Computed values

Q: What does PBE+U give for tetragonal scheelite bismuth vanadate [I4₁/a]?
A: The cell volume per atom is 13.4 Å³ per atom.
As measured, BiVO4 (Pbcn) has a volume of 13.51 Å³/atom (diffraction).

Q: What does PET-MAD-S 1.6 (machine-learned potential) give for InAl2N3 [P3m1]?
A: The cell volume per atom is 12.1 Å³ per atom.

Q: What does PET-OMat-S (machine-learned potential) give for In₅AlAs₄P₂ [Pmm2]?
A: The cell volume per atom is 27.4 Å³ per atom.

Task: estimate the DFT (r2SCAN) result for alpha-Sr₂VO₄ [I4/mmm].
Answer: cell volume per atom 13.1 Å³ per atom
When it is measured, the volume is 13.22 Å³/atom (diffraction).

Q: What does PET-MAD-S 1.6 (machine-learned potential) give for Ga₃P₂As [Cmc2₁]?
A: The cell volume per atom is 21.1 Å³ per atom.

Q: What does PET-OMat-S (machine-learned potential) give for ZrTi2N3 [C2/m]?
A: The cell volume per atom is 10.5 Å³ per atom.

Task: estimate the DFT (PBEsol) result for β-tin nitride.
Answer: cell volume per atom 16.6 Å³ per atom

Task: estimate the EAM (force field) result for Fe₃PtPdNi [Amm2].
Answer: cell volume per atom 12.4 Å³ per atom

Task: estimate the SevenNet-0 (machine-learned potential) result for InGaAl₂O₆ [P1].
Answer: cell volume per atom 11.1 Å³ per atom

Task: estimate the DFT (LDA) result for α-titanium [P6₃/mmc].
Answer: cell volume per atom 16.0 Å³ per atom
When Ti (P63/mmc) is measured, the volume is 17.66 Å³/atom (diffraction).

Task: estimate the DFT (PBEsol) result for TiV₃O₈ [P2/m].
Answer: cell volume per atom 9.8 Å³ per atom

Q: What does PET-MAD-S 1.6 (machine-learned potential) give for GeSi₃ [R3m]?
A: The cell volume per atom is 20.8 Å³ per atom.

Q: What does DFT (PBE) give for ZnCdSeTe [Cm]?
A: The cell volume per atom is 29.9 Å³ per atom.

Q: What does r2SCAN+D3(BJ) give for zinc-blende aluminum phosphide [F4̄3m]?
A: The cell volume per atom is 20.3 Å³ per atom.

Task: estimate the PET-OMAD-S (machine-learned potential) result for GaBNSb [P3m1].
Answer: cell volume per atom 14.9 Å³ per atom

Q: What does PBE+D3(BJ) give for In₂SeS [Cm]?
A: The cell volume per atom is 27.5 Å³ per atom.

Q: What does DFT (r2SCAN) give for In5AlAs2P4 [Pmm2]?
A: The cell volume per atom is 25.6 Å³ per atom.

Q: What does DFT (LDA) give for NbMoSe₃S [P3m1]?
A: The cell volume per atom is 19.5 Å³ per atom.

Task: estimate the bond-order (force field) result for CdZnTe2 [R3m].
Answer: cell volume per atom 30.7 Å³ per atom

Q: What does rev-vdW-DF2 give for WMo3Te3S2Se3 [Pm]?
A: The cell volume per atom is 21.7 Å³ per atom.

Q: What does DFT (PBEsol) give for hexagonal antiperovskite BiBa₃N?
A: The cell volume per atom is 32.7 Å³ per atom.

Q: What does PET-OMAD-S (machine-learned potential) give for Ge₂Sn [P3̄m1]?
A: The cell volume per atom is 26.6 Å³ per atom.

Q: What does PET-OMat-S (machine-learned potential) give for Mg₅ZnS₆ [P31m]?
A: The cell volume per atom is 22.6 Å³ per atom.

Task: estimate the DFT (r2SCAN) result for BaSrS₃ [I4₁md].
Answer: cell volume per atom 27.7 Å³ per atom